## Fe3P4Se2 in P2_1/c
r²SCAN results
formation energy: -0.40 eV atom⁻¹

## Li2(N3)Cl in C222
PBE results
formation energy: -0.68 eV atom⁻¹

## OsO2F in C2
r2SCAN+rVV10 results
formation energy: -1.38 eV atom⁻¹

## BaCu2P2 in I4/mmm
r²SCAN results
formation energy: -0.64 eV atom⁻¹

## Au4P2S6 in C2
optB86b-vdW results
formation energy: -0.07 eV atom⁻¹

## BaSb in P6_3/mmc
r2SCAN+rVV10 results
formation energy: -1.20 eV atom⁻¹

## trilithium hexahydroaluminate (Li3AlH6) in R-3
r²SCAN results
formation energy: -0.34 eV atom⁻¹
lab value: formation enthalpy -311 kJ/mol (most negative of the experimental literature values in a review)

## CrNb3N3 in Pm-3m
PBE results
formation energy: -0.78 eV atom⁻¹

## U4Si3 in C2/m
PBE results
formation energy: -0.31 eV atom⁻¹

## C2H5O3Br in P1, NM calculation
r2SCAN+D4 results
formation energy: -0.61 eV atom⁻¹

## LiMoO2 in I41/amd
r2SCAN+U results
formation energy: -2.06 eV atom⁻¹

## BaBeI4 in P4/nbm
r2SCAN+rVV10 results
formation energy: -1.33 eV atom⁻¹

## Na2MnSnTe4 in C2
r2SCAN+rVV10 results
formation energy: -0.63 eV atom⁻¹

## NiRhP in P-62m
r²SCAN results
formation energy: -0.64 eV atom⁻¹

## Pd4In in I4/m
r²SCAN results
formation energy: -0.41 eV atom⁻¹

## NiThI in P-3m1
r2SCAN+rVV10 results
formation energy: -0.86 eV atom⁻¹

## LiAl3P2S2 in Pmc2_1
r²SCAN results
formation energy: -1.10 eV atom⁻¹

## zirconium(III) chloride (ZrCl3) in C2/m
r2SCAN+rVV10 results
formation energy: -2.11 eV atom⁻¹
lab value: ZrCl3 (phase not stated): formation enthalpy -1.94 eV/atom (single crystal, 298.15 K)

## Sr3Au3Sb4 in I-43d
PBE results
formation energy: -0.68 eV atom⁻¹

## Ca2CuFeN2 in P4_2/mcm
r²SCAN results
formation energy: -0.67 eV atom⁻¹

## CsBiGeS4 in P2_1
r2SCAN+rVV10 results
formation energy: -0.79 eV atom⁻¹

## Ca2Rh4GeSb in Pmn2_1
r²SCAN results
formation energy: -0.61 eV atom⁻¹

## Tl2CdSiSe4 in I-42m
HSEsol results
formation energy: -0.57 eV atom⁻¹

## Gd3CrS6 in C2/m
PBE results
formation energy: -1.71 eV atom⁻¹